Ba2CuO2Br [#166] (using the Ba2CuO2Cl cell parameters) was studied in DFT-HSE06, where its calculated VBM–CBM gap equals 3.79 eV. YScAl2N4 [#166] was studied in DFT-PBEsol, where its calculated VBM–CBM gap equals 0.46 eV. Ag2HgI4 [P-42m] was studied in PBEsol+D3(BJ), where its calculated VBM–CBM gap equals 1.08 eV. As measured, Ag2HgI4 (I-4) has a band gap of 2.45 eV (nanostructure, diffuse reflectance). zinc-blende CdTe [F-43m] (+2% biaxial strain in the (001) plane) was studied in B3LYP, where its calculated VBM–CBM gap equals 1.70 eV. Experiment gives unstrained CdTe (F-43m) a band gap of 1.47 eV (direct). Within DFT-PBE, Sn2SbAs [#123] is found to have a calculated VBM–CBM gap of 0.00 eV. Within GW (G0W0 from PBE), GeS2-II is found to have a calculated VBM–CBM gap of 3.80 eV. Measurements on GeS2 (amorphous) find an optical gap of 3.07 eV. Within GW (G0W0 from PBE), CuAu-type InGaP2 (+2% (001) biaxial strain) is found to have a calculated VBM–CBM gap of 1.48 eV. As measured, unstrained Ga0.5In0.5P (alloy, F-43m) has a band gap of 1.9 eV (298 K, direct, random alloy (disordered Ga/In)). AlB2-type TaB2 [#191] (-1% (11-20) biaxial strain) was studied in DFT-r2SCAN, where its calculated VBM–CBM gap equals 0.00 eV. In the lab, unstrained TaB2 (P6/mmm) shows a band gap of 0 eV (metallic, no gap).